With DFT-PBEsol, we obtain for Pd6NiBi (P4/mmm) a density of states N(E) averaged over approximately E_F ± 0.2 eV of 1.423 states/eV per atom, a degree of spin polarisation around E_F of -42.52 %, a VRH shear modulus G of 41.53 GPa, a Hill-averaged Young's modulus of 115.3 GPa, a c11 of 210.7 GPa and a c12 of 154.7 GPa.
Calculations on AsS2 (Pa-3) with r2SCAN+D3(BJ) yield a computed band gap of 0.00 eV.
With DFT-r2SCAN, we obtain for LuF3 (P63/mmc) a mean atomic volume of 11.1 Å³/atom.
With DFT-PBEsol, we obtain for MnRu2Li (R-3m) (P = 12 GPa) a ΔV/V of -4.892 %.
With HSEsol, we obtain for NpGa3 (P4/mmm) (+0.75% axial strain in the [110] direction) (remark: not the ground state) a magnetic moment of 0.00 μ_B/atom.
With DFT (LDA), we obtain for Pb4N2HCl (R-3m) (remark: doubtful: it includes the strain energy of another functional's geometry) an enthalpy of formation of 0.09 eV per atom.
Calculations on Ba2PtIrSb2 (P-6m2) with DFT (LDA) yield a mean atomic volume of 27.8 Å³/atom.
With DFT-HSE06, we obtain for rhombohedral AgSbTe2 a mean atomic volume of 28.2 Å³/atom. When AgSbTe2 (P4/mmm) is measured, the volume is 27.91 Å³/atom (293 K, diffraction).
With DFT-r2SCAN, we obtain for AgSbSe (Pnma) (+1.6% axial strain in the [001] direction) a mean atomic volume of 29.6 Å³/atom.
With DFT-HSE06, we obtain for NiCu6Zn (P4/mmm) ((001) in-plane biaxial strain of +1.5%) a density of states N(E) averaged over approximately E_F ± 0.2 eV of 0.224 states/eV per atom.
Calculations on ordered Sr5N2Se0.5S1.5 (P1) with DFT-HSE06 yield an a-axis length of 7.423 Å, a b lattice parameter of 7.451 Å, a cell length c of 9.465 Å, a density of 4.022 g cm⁻³, an average nearest-neighbor distance ⟨d_NN⟩ of 2.646 Å and a shortest center-to-vertex distance in the S coordination polyhedron of 2.955 Å.
Calculations on Ba2GdMoO6 (P-1) with PBE+U yield a mean atomic volume of 15.5 Å³/atom.